First-principles data

## post-perovskite CaIrO<sub>3</sub>
r2SCAN meta-GGA results
bulk modulus: 180 GPa
measured: bulk modulus = 181 GPa (single crystal, single-crystal compression to 8 GPa)

## MgFe<sub>3</sub>Cr<sub>8</sub>O<sub>16</sub> [P-4m2, tetragonal]
r²SCAN+U results
bulk modulus: 191 GPa

## Sn<sub>5</sub>Se<sub>6</sub> [C2/m, monoclinic]
r²SCAN+rVV10 results
bulk modulus: 45 GPa

## Ho<sub>2</sub>Mn<sub>2</sub>O<sub>7</sub> pyrochlore
r²SCAN+U results
bulk modulus: 213 GPa